MS1 run on Ba1 La1 Na2 (P4/mmm) finished: ΔE_f = 0.2 eV/atom
WC run on boron monophosphide (P63/mmc) finished: density of states within about 0.2 eV of the Fermi energy = 0.257 states/eV per atom, mean Fermi speed = 10.56 10⁵ m/s, E − E_ZB = 1093 meV per atom
PET-OMat-S (machine-learned potential) run on Cu2 In2 S1 Se4 Zn1 (Cm) finished: minimum optical phonon frequency ω_min at the Γ point (imaginary modes negative) = 40.57 1/cm
LDA run on As2 Ba2 Mg1 (Cmc21) finished: cell volume per atom = 31 Å³/atom
PET-OMat-S (machine-learned potential) run on diiron triselenide (R-3c) finished: incompressibility = 98 GPa
r2SCAN run on Br1 F4 I3 Rb4 (Amm2) finished: harmonic mean of the directional hole effective masses = 1.304 m_0, max. Γ phonon freq. (computed cell) = 266.2 1/cm, mixing energy relative to RbBrF and RbIF in the I4/mmm structure = -5.874 meV per atom
MS-B86bl run on TiTaP (Pmmn) finished: calculated E_gap = 0.0 eV
r2SCAN run on Mo1 Pt6 Zn1 (P4/mmm), cell parameters taken from MgMoPt6 finished: density of states within about 0.2 eV of the Fermi energy = 0.653 states/eV per atom
r2SCAN run on La2CrMoO8 (C2) (remark: doubtful) finished: cell volume per atom = 14 Å³/atom
PET-OMAD-S (machine-learned potential) run on MgMoN2 (P63/mmc), at 6 GPa finished: VRH shear modulus G = 213.3 GPa, Hill-averaged Young's modulus = 510.9 GPa, C11 = 592.6 GPa, C12 = 168.4 GPa, C13 = 107.9 GPa, C33 = 582.3 GPa
HISS run on half-Heusler TiIrAs (F-43m), under 2 GPa finished: minimum optical phonon frequency ω_min at the Γ point (imaginary modes negative) = 222.1 1/cm
HSE03 run on Cu1 Ti2 V1 (P42/mmc) finished: calculated E_gap = 0.0 eV
RPA@r2SCAN run on ZrPtGe (P-6m2) finished: ΔE_f = -1.0 eV/atom
HSE06 run on Ru2 W1 Zn1 (Fm-3m), under 7.5 GPa finished: cell volume per atom = 14 Å³/atom
HSE06 run on LuHf2NbO8 (I-4) finished: calculated minimum direct band gap = 5.113 eV
HISS run on L12 Au3Cu finished: cell volume per atom = 16 Å³/atom [expt.: volume 15.76 Å³/atom (diffraction)]
rVV10 run on Hf2TiSe3S3 (P1), at 3 GPa (remark: without LO-TO splitting) finished: highest Γ-point phonon frequency = 316 1/cm
optB88-vdW run on Ba2 I2 Te1 (R-3m) finished: harmonic mean of the directional hole effective masses = 0.770 m_0, VRH shear modulus G = 7.34 GPa, Hill-averaged Young's modulus = 18.96 GPa, C11 = 30.84 GPa, C12 = 9.86 GPa
LDA run on HgScAu2Si2 (P-6m2), +4.5% biaxial strain in the (0001) plane, other dimensions held finished: density of states within about 0.2 eV of the Fermi energy = 0.315 states/eV per atom, E(ε) − E(0) = 57.88 meV per atom, mean biaxial stress (tension positive) = 10.30 GPa
HSE06 run on orthorhombic VIr, +1.2% strain applied along the [010] axis finished: calculated E_gap = 0.0 eV
optPBE-vdW run on tantalum(IV) selenide (R-3m) finished: calculated E_gap = 0.0 eV [expt.: TaSe2 (P63/mmc): band gap 0 eV (a metal, no gap)]
rVV10 run on Mo3 S2 Se1 Te3 (Cm) finished: incompressibility = 47 GPa
HISS run on Cs1 S2 Sc1 (P63/mmc) (remark: without LO-TO splitting) finished: highest Γ-point phonon frequency = 384 1/cm
r2SCAN run on elemental silicon (C2/m), under 1 GPa finished: cell volume per atom = 21 Å³/atom [expt.: Si (Fd-3m) at ambient pressure: volume 20.02 Å³/atom (298 K, diffraction)]
PBEsol run on Cu1 Mg1 Pd1 Zr1 (F-43m) finished: minimum optical phonon frequency ω_min at the Γ point (imaginary modes negative) = 92.15 1/cm, electron-phonon coupling constant λ = 0.666, electron MFP at 300 K = 3.077 nm
r2SCAN run on Ba1 N1 Nd3 (Pm-3m) finished: magnetization M = 2.5 μ_B/atom
PBEsol run on Cu1 Hf3 N4 (Pm-3m) finished: cell volume per atom = 11 Å³/atom
HSE06 run on F3 In1 V1 (Pm-3m), under biaxial strain of -1% in the (111) plane finished: cell volume per atom = 15 Å³/atom
LDA run on ordered KNaS0.5Se0.5 (P4mm) finished: electron band mass = 0.25 m_0
PBEsol run on Zr3Mn2Pd (P4/mmm) finished: ΔE_f = -0.3 eV/atom
PET-OMAD-S (machine-learned potential) run on As3 Ga2 N3 Sb4 (Pmm2), cell parameters taken from Ga2Al4N3As3 finished: minimum optical phonon frequency ω_min at the Γ point (imaginary modes negative) = -212.5 1/cm
SCAN+rVV10 run on In2 O8 Sn1 Te1 (Cmmm), under 2 GPa finished: calculated minimum direct band gap = 1.327 eV